First-principles data

| Compound | Symmetry | Case | Method | Remark | Result | expt. |
|---|---|---|---|---|---|---|
| WBa3O6 | C2/m | Rb replacing Ba (5-fold site), 1 in 12 | DFT-r2SCAN | - | lattice parameter a 10.57 Å; b 6.125 Å; lattice constant c 6.328 Å; doped-site bond distance d_avg, averaged over the 5 nearest neighbours 2.915 Å; atomic volume change ΔΩ/Ω0 0.584 % | - |
| Zn3CdS3Te | P3m1 | Cu replacing Cd (next to 1 S and 3 Te), 1 in 6 | DFT-r2SCAN | - | lattice parameter a 3.944 Å; lattice constant c 26.68 Å; doped-site bond distance d_avg, averaged over the 4 nearest neighbours 2.474 Å; atomic volume change ΔΩ/Ω0 -2.012 % | - |
| 2H-WSe2 | P63/mmc | Si substituting for Se, 1 in 16 | r2SCAN+rVV10 | - | lattice parameter a 3.322 Å; lattice constant c 12.97 Å; doped-site bond distance d_avg, averaged over the 3 nearest neighbours 2.399 Å; atomic volume change ΔΩ/Ω0 -0.068 % | - |
| LiBC | P-6m2 | - | DFT-r2SCAN | - | lattice parameter a 2.738 Å; lattice constant c 3.546 Å; volumetric mass density 2.147 g/cm^3; average nearest-neighbour interatomic distance 1.845 Å; mean interatomic distance between lithium and its 18 nearest neighbouring atoms 2.496 Å | - |
| Y4CSeS2 | P2/m | P replacing Se, 16.7% P | DFT-r2SCAN | - | lattice parameter a 6.726 Å; b 3.841 Å; lattice constant c 6.822 Å; doped-site bond distance d_avg, averaged over the 6 nearest neighbours 2.727 Å; atomic volume change ΔΩ/Ω0 -0.241 % | - |
| L12 Tl3Y | - | - | DFT-r2SCAN | - | lattice parameter a 4.733 Å | a = 4.68 Å (diffraction) |
| Rh7Yb4Ge6 | Im-3m | - | DFT-PBEsol | doubtful | lattice parameter a 8.257 Å | a = 8.254 Å (U4Re7Si6 type) |
| NiSi2 | I4/mmm | Au substituting for Ni, under -0.75% of biaxial strain in the (001) plane, 25% Au | DFT-PBEsol | - | lattice parameter a 3.783 Å; lattice constant c 5.878 Å; doped-site bond distance d_avg, averaged over the 8 nearest neighbours 2.522 Å; atomic volume change ΔΩ/Ω0 7.936 % | - |
| Au3Pd | Pmm2 | - | DFT-r2SCAN | - | lattice parameter a 2.887 Å; b 4.773 Å; lattice constant c 4.895 Å | - |
| Sc5SiTe5 | P-1 | - | DFT-r2SCAN | - | lattice parameter a 5.803 Å; b 7.107 Å; lattice constant c 8.180 Å | - |
| MgTi3N | R-3m | - | DFT-r2SCAN | - | lattice parameter a 5.910 Å; lattice constant c 7.235 Å | - |
| IrY6O12 | R-3 | Lu replacing Y, 1 in 12 | DFT-PBEsol | - | lattice parameter a 9.690 Å; lattice constant c 9.251 Å; doped-site bond distance d_avg, averaged over the 7 nearest neighbours 2.302 Å; atomic volume change ΔΩ/Ω0 -0.417 % | - |